DFT results

Calculations on AuRh2 in #164 with r2SCAN yield a calculated band gap Eg of 0.00 eV. In experiments on CCdFKO3 (P-6m2), the optical gap is 5.46 eV (powder, UV-vis diffuse reflectance). Calculations on CCdFKO3 in #187 with PBE0 yield a calculated band gap Eg of 4.38 eV. With HSE06, we obtain for FInPbTe in #129 a calculated band gap Eg of 0.00 eV. Calculations on CrN6Ti5 in #12 with PBEsol+DMFT (remark: not the ground state) yield a calculated band gap Eg of 0.00 eV. Calculations on MoO8V2 in #12 (at 8 gigapascals) with LDA yield a calculated band gap Eg of 0.00 eV. Experiment gives Bi7O5F11 (C2) a band gap of 4.05 eV (UV-vis diffuse reflectance). Calculations on Bi7O5F11 in C2 with HSE06 yield a calculated band gap Eg of 5.25 eV. Calculations on As2Bi6SbSn3 in #12 with r2SCAN yield a calculated band gap Eg of 0.00 eV. With evGW0@r2SCAN, we obtain for Ba3TiO5 in P-43m a calculated band gap Eg of 3.71 eV. Calculations on ordered Hf0.6Ti0.4Se1.8Te0.2 in #156 (at 3 gigapascals) with HSE06 yield a calculated band gap Eg of 0.00 eV. Calculations on Ba2La2O5 in P21/c with HSE06 yield a calculated band gap Eg of 5.36 eV. Calculations on GaSb2Se in #160 with r2SCAN (remark: doubtful: it relaxed to a cell whose proportions differ from the given one's by over 8%) yield a calculated band gap Eg of 0.00 eV. Calculations on TaSn in I4/mmm (on the lattice of VSn) with SCAN yield a calculated band gap Eg of 0.00 eV.